First-principles data

Q: What does r2SCAN meta-GGA give for In4LaNi (Pmma, no. 51)?
A: The atomic volume is 23.1 A^3/atom.
As measured, In4LaNi (Cmcm) has a volume of 22.78 Å³/atom (diffraction).